Calculated properties

When Pt2Al3 (space group P-3m1) is calculated with PBEsol, the ΔE_f is -1.00 eV atom⁻¹. Measurements on it find a formation enthalpy of -475 kJ/mol (quoted from the de Boer and Pretorius compilations). We ran BEEF-vdW on TaMoW2Co8 (space group P3m1) and found that its ΔE_f is -0.01 eV atom⁻¹. When CuPO3 (space group P42/mnm) is calculated with MACE-MPA-0 (machine-learned potential), the ΔE_f is -1.60 eV atom⁻¹. When Ba2PtPdGe4 (space group Amm2) is calculated with r2SCAN, the ΔE_f is -0.71 eV atom⁻¹.